SnGe₂SiO₈ (space group P2)
functional: DFT-LDA
remark: doubtful
hole effective mass mh* harmonically averaged over directions: 1.953 m₀

Ga₂PSb(100) (space group Pmn2₁), thickness t = 8.3 Å
functional: HSE03
IP: 5.4 eV

BaSr₃Zr₂O₈ (space group Amm2)
functional: DFT (r2SCAN)
calculated bandgap: 3.7 eV

GaN (space group C2/m)
functional: hybrid DFT (HSE06)
calculated bandgap: 1.8 eV
observed: GaN (P63mc): band gap 3.39 eV (bulk)

Ni₃TeO₆ (space group R3), vanadium-on-Te substitution, 1 out of 4
functional: DFT (r2SCAN)
remark: not the ground state
total magnetic moment per cell: 23 Bohr magnetons
maximum atom-resolved spin moment: 1.646 Bohr magnetons

Mo(110), thickness t = 15.7 Å
functional: DFT-LDA
remark: doubtful: it includes the strain energy of another functional's geometry
E_surf: 3.3 J m-2
observed: Mo (Im-3m): mean surface energy 2.6 J/m²

hexagonal NiSe
functional: DFT (PBEsol)
density of electronic states g(E) within roughly 0.4 eV on either side of the Fermi level: 0.653 states/eV per atom

orthorhombic PtSi(010) (space group Pnma), thickness t = 7.2 Å
functional: MACE-MPA-0 (machine-learned potential)
E_surf: 1.5 J m-2

ZrTiN (space group Cmmm), (010) surface, 3.8 Å film
functional: DFT (PBE)
density of electronic states g(E) within roughly 0.2 eV on either side of the Fermi level: 1.031 states/eV per atom

Fe3CoNi2 (space group P4/mmm)
functional: MACE-MPA-0 (machine-learned potential)
formation enthalpy: 0.0 eV/atom

CdCl2 (space group R-3m)
functional: vdW-DF-cx
formation enthalpy: -1.3 eV/atom
observed: formation enthalpy -389 kJ/mol (298 K)

cuprite-type Ag₂O
functional: PET-MAD-S 1.6 (machine-learned potential)
V/N: 18 A^3/atom
observed: volume 17.50 Å³/atom (diffraction)

TlGaSe₂ (space group I4/mcm)
functional: PET-OMAD-S (machine-learned potential)
V/N: 25 A^3/atom
observed: volume 26.01 Å³/atom (diffraction)

B1 HfC, neutral H interstitial, 32-atom supercell
functional: DFT (PBE)
density of electronic states g(E) within roughly 0.4 eV on either side of the Fermi level: 0.143 states/eV per atom

AgGaTe2 (space group I-42d), (110) surface, 4.5 Å film
functional: DFT (PBEsol)
E_surf: 0.3 J m-2

Ba2Ag2CS (space group P-6m2), (11-20) surface, 6.4 Å film
functional: DFT-LDA
density of electronic states g(E) within roughly 0.2 eV on either side of the Fermi level: 0.602 states/eV per atom

NbReSi (space group P-62m)
functional: DFT (PBE)
density of electronic states g(E) within roughly 0.2 eV on either side of the Fermi level: 0.696 states/eV per atom

Ti2SeS (space group P-6m2)
functional: DFT (r2SCAN)
V/N: 16 A^3/atom

In₂GaSb₂Bi (space group Imm2)
functional: PET-MAD-S 1.6 (machine-learned potential)
remark: without LO-TO splitting
top zone-centre optical mode: 192 1/cm

Co₂NiSi₆(11-20) (space group P-3m1), thickness t = 5.6 Å
functional: DFT-LDA
remark: doubtful: it includes the strain energy of another functional's geometry
E_surf: 2.0 J m-2

InScO₃ (space group R3c)
functional: MACE-MPA-0 (machine-learned potential)
remark: without LO-TO splitting
top zone-centre optical mode: 606 1/cm

huebnerite MnWO₄(001), thickness t = 7.5 Å
functional: DFT (PBEsol)
maximum atom-resolved spin moment: 4.380 Bohr magnetons

GeSi3O8 (space group Cmmm), neutral O vacancy (site 1 of 3), 24-atom cell, from the pure elements
functional: MACE-MPA-0 (machine-learned potential)
formation enthalpy: 7.0 eV

WMo₂C₃ (space group P-6m2)
functional: DFT-LDA
density of electronic states g(E) within roughly 0.4 eV on either side of the Fermi level: 0.220 states/eV per atom

Sn5S7Se3 (space group Cm), sheet, 1 layer
functional: vdW-DF-cx
calculated bandgap: 1.0 eV
observed: bulk SnS1.4Se0.6 (alloy, P-3m1): band gap 1.65 eV (300 K, optical absorption)

CoPtSi4 (space group R-3m)
functional: SevenNet-l3i5 (machine-learned potential)
remark: without LO-TO splitting
top zone-centre optical mode: 380 1/cm

YAl₄ (space group Imma)
functional: DFT (PBEsol)
formation enthalpy: -0.4 eV/atom

SiGe(010) (space group Cm), 5.9 Å thick hydrogen-passivated film
functional: PET-MAD-S 1.6 (machine-learned potential)
surface formation energy with respect to the bulk and H₂ molecules: 0.334 J m-2

CdZnTe₂(11-20) (space group R3m), thickness t = 6.8 Å
functional: PBE0@PBE
calculated Eg (direct): 2.990 eV

InGa2N3 (space group Cmc21), (100) surface, 15.0 Å film
functional: HSE06@PBE
calculated bandgap: 2.1 eV

Fe(111) (space group Fm-3m), thickness t = 3.9 Å
functional: DFT (PBE)
E_surf: 2.5 J m-2
observed: Fe (Im-3m): mean surface energy 2.1 J/m² (generally measured just below the melting point)

Ge (space group Cmcm)
functional: DFT (PBE)
V/N: 24 A^3/atom
observed: Ge (Fd-3m): volume 22.63 Å³/atom (diffraction)